Simulation summary

| crystal | space group | system | theory | remark | result | experimental value |
|---|---|---|---|---|---|---|
| Sn₇Pb₃O₂₀ | Cmmm, #65 | - | r²SCAN | - | magnetic moment per atom 0.00 μ_B/atom | - |
| InZn₃Cd₃MgLiS₉ | Pm, #6 | - | r²SCAN+rVV10 | - | V/N 22.2 A^3/atom | - |
| Al₂MgLi | I4/mmm, #139 | - | r²SCAN | - | V/N 17.6 A^3/atom | - |
| BePtBr6 | P1 | (010) surface | r²SCAN | - | surface energy γ 0.05 J m⁻² | - |
| Pd2GaSi | P21 | - | r²SCAN | - | magnetic moment per atom 0.00 μ_B/atom | - |
| Al2HfO5 | Cmcm | (110) surface | r²SCAN | - | surface energy γ 1.30 J m⁻² | - |
| (121̄)-oriented Na₇Be₈MnSiO₃₂As₇ surface | C2, #5 | - | r²SCAN | - | surface energy γ 0.88 J m⁻² | - |
| V7S8 | P3121 | - | r²SCAN | the magnetic order is undecided | magnetic moment per atom 0.07 μ_B/atom | - |
| CdInCl3 | Pnma | (102) surface | r²SCAN+rVV10 | - | surface energy γ 0.24 J m⁻² | - |
| Ba4Ir3O10 | Cmce | - | r²SCAN | the magnetic order is undecided | magnetic moment per atom 0.06 μ_B/atom | - |
| (041)-oriented BiSn₂Ca surface | Cmcm, #63 | - | r²SCAN+rVV10 | - | surface energy γ 0.58 J m⁻² | - |
| (110)-oriented Ni₄YAs₂ surface | P4₂/mnm, #136 | ISPIN = 1 | r²SCAN | - | surface energy γ 1.52 J m⁻² | - |
| W₃₁CoN₄₈ | Cm, #8 | - | r²SCAN | - | crystallographic density Dx 12.30 g/cm³; energy relative to competing phases 30 meV/atom; cohesive energy (E_coh) 6.53 eV/atom; Fermi-level density of states 0.07 per eV per atom | - |
| (211̄)-oriented PtRbCs₅Te₂ surface | Pm, #6 | - | r²SCAN+rVV10 | - | surface energy γ 0.29 J m⁻² | - |
| (112̄0)-oriented GaFe₈ surface | R3̄, #148 | - | r²SCAN | - | surface energy γ 2.45 J m⁻² | - |
| Na3Ba4CuTe4F4 | P-42m | - | HSE06 | - | computed band gap Eg 3.21 eV | - |
| FeRh3Al4 | P4/mmm | - | r²SCAN | - | crystallographic density Dx 7.58 g/cm³; energy relative to competing phases 13 meV/atom; cohesive energy (E_coh) 5.34 eV/atom; Fermi-level density of states 0.15 per eV per atom | - |
| Sb15IF48 | Cm | - | optB86b-vdW | - | V/N 16.3 A^3/atom | - |
| Co₇PbF₁₆ | I422, #97 | - | r²SCAN+U | - | enthalpy of formation -2.31 eV/atom | - |
| Ir2Sn3 | P63/mmc | - | r²SCAN | - | crystallographic density Dx 11.92 g/cm³; energy relative to competing phases 21 meV/atom; cohesive energy (E_coh) 5.07 eV/atom; Fermi-level density of states 0.32 per eV per atom | - |
| scheelite-type calcium molybdate | I4₁/a, #88 | - | r²SCAN+U | - | V/N 13.0 A^3/atom | volume 12.99 Å³/atom (298 K, diffraction) |
| (010)-oriented Al₂BiLaO₆ surface | Cmc2₁, #36 | - | r²SCAN | - | surface energy γ 1.33 J m⁻² | - |
| Ni7V16O48 | P-1 | - | r²SCAN+U | - | enthalpy of formation -2.05 eV/atom | - |
| (130)-oriented aluminum selenide surface | Imm2, #44 | - | r²SCAN | - | surface energy γ 0.40 J m⁻² | - |